Simulation summary

compound; symmetry; case; theory; remark; estimated energy of the first Ce³⁺ 4f–5d absorption band [eV]
Y2O2(O2); C2/m; -; PBEsol ΔSCF, scaled to measurement; -; 2.96
TlSrAsO4; P2_12_12_1; -; PBEsol ΔSCF, scaled to measurement; -; 3.64
cubic monocalcium silicate perovskite; Pm-3m; -; r2SCAN+U ΔSCF, scaled to measurement; -; 4.36
NaYI4; P2/c; -; r2SCAN+U ΔSCF, scaled to measurement; -; 3.18
BaGe4O9 (barium tetragermanate); P321; -; r2SCAN+U ΔSCF, scaled to measurement; -; 3.99
Sr3GeO5; I4cm; -; PBEsol ΔSCF, scaled to measurement; -; 2.85
monoclinic lanthanum monosilicate; -; -; r2SCAN+U ΔSCF, scaled to measurement; -; 3.45
YAlSiO5; Pbam; -; r2SCAN+U ΔSCF, scaled to measurement; -; 3.29
Sr3Sc4O9; R3; site: Sr1; PBEsol ΔSCF, scaled to measurement; -; 2.62
LaZn2PN4; I-42m; -; r2SCAN+U ΔSCF, scaled to measurement; -; 2.85
NaBaAlH6; P2_1/c; -; r2SCAN+U ΔSCF, scaled to measurement; in a strongly distorted host; 3.25
SrHgSiS4; Ama2; -; r2SCAN+U ΔSCF, scaled to measurement; -; 3.18
KYP2O7 (potassium yttrium diphosphate); P2_1/m; -; r2SCAN+U ΔSCF, scaled to measurement; -; 3.95
SrLaScO4; Cmc2_1; -; r2SCAN+U ΔSCF, scaled to measurement; -; 3.49
Gd3Ga5O12 (GGG); Ia-3d; -; PBEsol ΔSCF, scaled to measurement; -; 2.87
Rb3YF6; I4/mmm; -; r2SCAN+U ΔSCF, scaled to measurement; -; 4.08
Cs2NaGdCl6; Fm-3m; -; r2SCAN+U ΔSCF, scaled to measurement; -; 3.59
CaLa2GeO6; R-3; -; r2SCAN+U ΔSCF, scaled to measurement; -; 4.23
Ba2Zn2(AsO4)2(TeO3); P2_1/c; -; r2SCAN+U ΔSCF, scaled to measurement; -; 4.14
C-type yttrium(III) oxide; -; -; r2SCAN+U ΔSCF, scaled to measurement; -; 2.41
GdICl2; P2_1/m; -; PBEsol ΔSCF, scaled to measurement; -; 3.46
LiSrAlF6; P-31c; -; r2SCAN+U ΔSCF, scaled to measurement; -; 4.47
BaAl(BO3)F2 (barium aluminum borate difluoride); P6_3/m; -; r2SCAN+U ΔSCF, scaled to measurement; -; 5.00
Sr2Sn(OH)8; P2_1/c; -; r2SCAN+U ΔSCF, scaled to measurement; -; 3.68